Calculated properties

DFT-PBEsol run on orthorhombic CoCu2Ni (space group #44), -1.5% uniaxial strain along [001] finished: magnetic moment = 0.5 μ_B/atom
DFT-PBE run on ScAlO3 (space group I4/mcm) finished: average volume per atom = 10 Å³ per atom [experiment: ScAlO3 (Pnma): volume 9.30 Å³/atom (293 K, diffraction)]
DFT-r2SCAN run on tetragonal Ge2Pb8SiSn (space group #139) finished: average volume per atom = 31 Å³ per atom
HSE06@PBE run on orthorhombic ClTl (space group #63) finished: theoretical E_g (direct) = 2.902 eV [experiment: ClTl (Pm-3m): smallest direct gap 3.42 eV]
DFT-PBE run on Sr2RuNbO6 (space group I4/m), -1.6% biaxial strain in the (001) plane finished: magnetic moment = 0.1 μ_B/atom
PBE0@PBE run on monoclinic GeSi (space group #12), +1.5% biaxial strain in the (100) plane finished: theoretical band gap = 1.5 eV [experiment: Si0.5Ge0.5 (alloy, amorphous): optical gap 1.45 eV (film, hydrogenated a-Si,Ge:H, about 50 at.% Ge, glow discharge, Tauc plot)]
PET-MAD-S 1.6 (machine-learned potential) run on H2ZnSO5 (space group P-1), -3.6% biaxial strain in the (100) plane finished: average volume per atom = 9 Å³ per atom [experiment: unstrained H2ZnSO5 (C2/c): volume 9.83 Å³/atom (diffraction)]
PBE+D3(BJ) run on trigonal Te finished: average volume per atom = 32 Å³ per atom [experiment: volume 33.94 Å³/atom (diffraction)]
HSE06@PBE run on rutile HfO2 (space group P42/mnm) finished: theoretical band gap = 5.7 eV [experiment: HfO2 (monoclinic, P21/c): band gap 5.31 eV (powder, 300 K, diffuse reflectance)]
PET-MAD-S 1.6 (machine-learned potential) run on rhombohedral GeIn2Te4 (space group #160) (remark: doubtful: it includes the strain energy of another functional's geometry) finished: E_form = -0.3 eV per atom
DFT-PBEsol run on Mn5Ge3 (space group P63/mcm) finished: magnetic moment = 1.7 μ_B/atom [experiment: saturation moment per atom 1.56 μB (hexagonal Mn5Si3 (D8_8) type, earlier measurement)]
PET-OMAD-S (machine-learned potential) run on rhombohedral AlMo3Nb3Pt (space group #146) finished: arithmetic mean of the Voigt and Reuss shear moduli = 94.08 GPa, isotropic Young's modulus in the Voigt–Reuss–Hill (VRH) scheme = 244.5 GPa, single-crystal elastic constant C11 = 321.6 GPa, single-crystal elastic constant C12 = 137.0 GPa, single-crystal elastic constant C13 = 150.4 GPa, single-crystal elastic constant C33 = 308.4 GPa
DFT-PBEsol run on monoclinic CoRh (space group #12) finished: theoretical band gap = 0.0 eV
DFT-PBE run on SSeSn, 2D sheet finished: ionization potential = 6.2 eV
DFT (LDA) run on Ba2YTaF12 (space group C222), +1% uniaxial strain along [010] finished: theoretical band gap = 4.4 eV
AM05 run on tetragonal CaHf2O6Sr (space group #123) finished: average volume per atom = 14 Å³ per atom
DFT (LDA) run on trigonal Ta2Te (space group #164) finished: electronic density of states near the Fermi level (within about 0.2 eV) = 0.829 states/eV per atom
vdW-DF run on 1T-Se2Sn (space group #164), -1% biaxial strain in the (0001) plane finished: lowest optical phonon frequency at Γ (imaginary shown as negative) = 110.1 cm-1
rev-vdW-DF2 run on rhombohedral BN2Sc (space group #160) finished: theoretical band gap = 2.5 eV
DFT-PBE run on trigonal AlAs2Ga (space group #156), on the lattice of GaAlP2 finished: average nearest-neighbor distance = 2.383 Å, average As-site bond length (4 nearest neighbors) = 2.384 Å
DFT (LDA) run on L11 CuPt finished: average volume per atom = 13 Å³ per atom
HSEsol run on monoclinic O8ScTa2Y (space group #3), +1.5% biaxial strain in the (001) plane finished: theoretical band gap = 5.7 eV
DFT-PBE run on Sc7InN8 (space group P2/m), -3.6% uniaxial strain along [001] (remark: doubtful: the gap is so narrow that the bands may be inverted) finished: effective mass of electrons = 0.25 m_0
DFT-PBE run on hexagonal SeZn finished: theoretical E_g (direct) = 1.176 eV [experiment: band gap 2.8 eV (wurtzite, 0 K, direct)]